First-principles data

Calculations on CuAgIn2Te4 in No. 6 with DFT-r2SCAN yield a mean atomic volume of 32.3 Å³/atom.

When TiPt (Pm-3m) is measured, the volume is 16.26 Å³/atom (diffraction). With DFT-r2SCAN, we obtain for B19 TiPt in Pmma a mean atomic volume of 15.5 Å³/atom.

With r²SCAN+rVV10, we obtain for Nb2SnTe6 in No. 12 a mean atomic volume of 29.0 Å³/atom.

Calculations on LaIrZn in No. 74 with DFT-PBEsol yield a mean atomic volume of 18.6 Å³/atom.

Calculations on MoSiC2 in R3m with DFT-r2SCAN yield a mean atomic volume of 11.6 Å³/atom.

With DFT-PBEsol, we obtain for Y4AlGa3O12 in No. 2 a mean atomic volume of 10.7 Å³/atom.

With MACE-MPA-0 (machine-learned potential), we obtain for ZrV4Ru5 in No. 123 a mean atomic volume of 14.6 Å³/atom.

Calculations on Pd2Au8Ag in No. 12 with PET-MAD-S 1.6 (machine-learned potential) yield a mean atomic volume of 17.2 Å³/atom.

Calculations on Nb11W in Immm with DFT-r2SCAN yield a mean atomic volume of 17.8 Å³/atom.

As measured, MnO2 (I4/m) has a volume of 11.43 Å³/atom (diffraction). With DFT-HSE06, we obtain for MnO2 in I4/m (remark: not the ground state) a mean atomic volume of 11.1 Å³/atom.

Calculations on Y3RhPd2In2Sn in No. 38 with DFT-PBEsol yield a mean atomic volume of 20.9 Å³/atom.

Calculations on Li12TaBi3O16 in No. 160 with DFT-PBEsol yield a mean atomic volume of 10.0 Å³/atom.

With DFT-PBEsol, we obtain for Hf4ZnInC2 in No. 187 a mean atomic volume of 16.6 Å³/atom.

Calculations on TaCo4Al5 in P4/mmm with DFT-r2SCAN yield a mean atomic volume of 12.3 Å³/atom.

With PET-OMAD-S (machine-learned potential), we obtain for Ti6Bi2N in No. 164 a mean atomic volume of 16.3 Å³/atom.

Calculations on Ti6PdSb in No. 200 with r²SCAN-L yield a mean atomic volume of 16.9 Å³/atom.

With PET-OMAD-S (machine-learned potential), we obtain for Ti3AgTe6 in No. 148 a mean atomic volume of 25.2 Å³/atom.

Calculations on CsHSe in No. 11 with DFT-PBEsol yield a mean atomic volume of 32.4 Å³/atom.

Calculations on W5Mo in No. 12 with PET-OMAD-S (machine-learned potential) yield a mean atomic volume of 15.6 Å³/atom.

With PET-OMat-S (machine-learned potential), we obtain for FeRu2Sn3 in No. 74 a mean atomic volume of 19.6 Å³/atom.

Calculations on Ca8Zn3CdSi4 in No. 221 with DFT-PBEsol yield a mean atomic volume of 23.0 Å³/atom.

With DFT-r2SCAN, we obtain for Hf3Ti5C2N4 in P1 a mean atomic volume of 12.0 Å³/atom.

Calculations on SrCa3Cu2Sb2 in No. 115 with DFT-HSE06 yield a mean atomic volume of 27.2 Å³/atom.

Calculations on SrCo2GeP in No. 107 with DFT-PBEsol yield a mean atomic volume of 16.5 Å³/atom.